First-principles data

| formula | space group | system | method | result | experimental value |
|---|---|---|---|---|---|
| RaMgPH | P3m1 | - | r²SCAN | calculated smallest direct gap 2.677 eV | - |
| Cd$_4$S$_4$SeZn | R3m | - | DFT-LDA | calculated smallest direct gap 1.174 eV | - |
| 4H-S$_2$Sn | - | (0001)-plane biaxial strain: +4.5% | HSE06+D3(BJ) | calculated smallest direct gap 1.756 eV | unstrained S2Sn (CdI2 type, P-3m1): smallest direct gap = 2.88 eV (single crystal, forbidden direct transitions, optical absorption) |
| pyrochlore-type In$_2$O$_7$Si$_2$ | - | - | HSE | calculated smallest direct gap 4.290 eV | - |
| AgGaMgSSe$_2$ | P1 | - | GW (G₀W₀@r²SCAN) | calculated smallest direct gap 1.850 eV | - |
| Al$_3$BiInP$_3$ | P3m1 | - | HSEsol | calculated smallest direct gap 0.332 eV | - |
| Ag2GeTe3 | Cmc21 | - | r²SCANh | calculated smallest direct gap 0.742 eV | - |
| HfS$_4$Zr | P2/m | - | rev-vdW-DF2 | calculated smallest direct gap 1.010 eV | - |
| CdHgS$_2$ | P3m1 | - | HSE | calculated smallest direct gap 1.078 eV | - |
| Be2SSe | P-4m2 | - | AM05 | calculated smallest direct gap 2.678 eV | - |
| LaYTa2O8 | C2 | - | SG4 | calculated smallest direct gap 4.061 eV | - |
| F$_4$LiMgTl | I4mm | - | r²SCAN | calculated smallest direct gap 4.097 eV | - |
| Bi$_4$O$_7$ | P-1 | (100)-plane biaxial strain: +1.5% | r²SCAN | calculated smallest direct gap 1.705 eV | unstrained Bi4O7 (P-1): band gap = 1.89 eV (optical gap quoted from earlier work) |
| LiO$_2$Sc | R-3m | - | mBJ | calculated smallest direct gap 6.199 eV | - |
| monoclinic Cu$_2$S$_3$Sn | - | - | HISS | calculated smallest direct gap 1.405 eV | - |
| chalcopyrite AgInS$_2$ | - | shear strain of +4.5% between the [100] and [001] directions | GGA-PBEsol | calculated smallest direct gap 0.244 eV | unstrained AgInS2 (I-42d): band gap = 1.86 eV (300 K, polarized electroreflectance) |
| CaMo2O4 | I41/amd | +3.6% uniaxial strain along [100], other dimensions held | HSE | calculated smallest direct gap 2.175 eV; largest spin moment on one atom 1.827 μB; energy relative to the unstrained cell 15.23 meV/atom; uniaxial stress, positive in tension 10.72 GPa | - |
| B$_2$BaS$_5$Sr | P1 | - | GGA-PBEsol | calculated smallest direct gap 2.391 eV | - |
| Cl$_6$Ge$_2$Sr | C2/m | - | HSE | calculated smallest direct gap 3.990 eV | - |
| FeNbP | F-43m | - | HSE | calculated smallest direct gap 2.207 eV | - |
| Cd3AsBr2Cl | Pm | same cell size and shape as Cd3SbBr2Cl | r²SCAN | calculated smallest direct gap 1.241 eV | - |
| PbSe2 | Pa-3 | - | HSE | calculated smallest direct gap 1.290 eV | - |
| TeZn | P6$_4$22 | (11-20)-plane biaxial strain: -1.2% | HSE | calculated smallest direct gap 1.267 eV; energy relative to the unstrained cell 2.431 meV/atom; mean in-plane stress, positive in tension -1.256 GPa | unstrained TeZn (F-43m): band gap = 2.26 eV (bulk) |
| As$_2$MgO$_6$ | P-31m | - | SCAN0 | calculated smallest direct gap 6.392 eV | - |